zirconium titanium niobium nitride ZrTi4NbN6 [No. 156] by r²SCAN+D3(BJ) => density of states N(E) averaged over approximately E_F ± 0.4 eV 0.397 states/eV per atom
yttrium scandium antimonide YScSb2, (001)-oriented slab, about 8 Å thick ({110} on the underlying cubic axes), with P for the outermost Sb by DFT-r2SCAN => ionization potential (IP) 3.63 eV
cesium magnesium thallium fluoride CsMgTlF4 [No. 107], neutral point defect Tl_Cs, 35-atom cell, from the pure elements by MS2 (remark: doubtful: it includes the strain energy of another functional's geometry) => formation energy E_f 2.29 eV
RhPd intermetallic, (11-20)-oriented slab, about 10 Å thick, with Au for the outermost Pd by AM05 => WF 4.70 eV
ScPdAuZn intermetallic [No. 216], (1 1 0) surface plane, 13.5 Å film by DFT-r2SCAN => density of states N(E) averaged over approximately E_F ± 0.2 eV 0.500 states/eV per atom
Ca2GeS4 [Ama2], Al substituting for Ge, 1 in 4 by vdW-DF-cx (remark: doubtful: it includes the strain energy of another functional's geometry) => substitutional energy -0.39 eV
InAu2SbBi2, (11-20) film, about 9 Å thick (on the ordered crystal's own axes) by DFT-PBEsol => WF 4.30 eV
stannite CZGS [No. 121], point defect Co_Zn, 1 in 4 by DFT (LDA) => total spin moment m_s of the cell 3 μB, largest atomic spin magnetic moment 2.068 μB
sodium silver oxide NaAgO [No. 67], neutral point defect Ag_i, 24-atom cell, from the pure elements by vdW-DF-cx (remark: doubtful: it includes the strain energy of another functional's geometry) => formation energy E_f 2.92 eV
La3CoBi intermetallic [No. 166], point defect In_Bi, 1 in 7 by DFT (LDA) => density of states N(E) averaged over approximately E_F ± 0.4 eV 0.864 states/eV per atom
V3W [Fm-3m], (110) surface, 6.4 Å film by LDA+SOC => WF 5.09 eV
Co4NiCu2 intermetallic [No. 160] by MACE-MPA-0 (machine-learned potential) => compression modulus 187 GPa
Mg4PdAg2Sn [R-3m] by DFT-r2SCAN => unit-cell edge length a 4.687 Å, lattice parameter c 23.52 Å
Ga4AlN3P2 [C2], (100) surface, 3.8 Å film by HISS => calculated E_g 0.46 eV
Ta4Au intermetallic, (001)-oriented slab, about 11 Å thick ({110} on the underlying cubic axes), with V for the outermost Ta by DFT-r2SCAN => WF 4.41 eV
Pd2Au3Sn2 intermetallic [No. 12], (0 1 0) surface plane, 8.7 Å film by DFT-HSE06 (remark: doubtful: it includes the strain energy of another functional's geometry) => γ_surf 0.97 J/m2
Co3PdNi2 intermetallic [No. 187], neutral point defect Co_Pd, 54-atom cell by DFT-r2SCAN => density of states N(E) averaged over approximately E_F ± 0.4 eV 0.948 states/eV per atom, spin polarization near E_F -70.54 %, total spin moment m_s of the cell 70.38 μB, largest atomic spin magnetic moment 2.098 μB
C1b MnRhSb(1 1 0), 6.4 Å film by DFT-r2SCAN => average distance from each atom to its closest neighbor 2.580 Å, slab thickness between the outermost nuclei 4.401 Å, minimum distance between any two atoms 2.522 Å
Ti5Nb3CN7 [No. 8], point defect Bi_Ti (site 3 of 4), 1 in 10 by DFT-r2SCAN => density of states N(E) averaged over approximately E_F ± 0.4 eV 0.376 states/eV per atom
CoFe intermetallic [No. 187], point defect Ti_Fe, 1 in 18 by DFT-r2SCAN (remark: doubtful) => unit-cell edge length a 2.481 Å, lattice parameter c 4.313 Å, mean distance between the dopant and its 12 nearest neighbours 2.578 Å, ΔV_atom/V_atom 1.119 %
GaAl6P4As3 [No. 44], neutral point defect As_Al (next to 1 As and 3 P), 28-atom cell, from the pure elements by DFT-r2SCAN => formation energy E_f 2.97 eV
Pb4Sn2Se5Te [No. 156], neutral point defect Se_Sn (site 2 of 2), 36-atom cell, from the pure elements by DFT-r2SCAN => formation energy E_f 1.55 eV
barium magnesium germanide BaMgGe [No. 63] by SevenNet-0 (machine-learned potential) => V/N 31.8 Å³ per atom; vs expt.: BaMgGe (P4/nmm): volume = 28.42 Å³/atom (diffraction)
La2Y2PtCu3 [Pmm2] by vdW-DF2 => E_f -0.61 eV per atom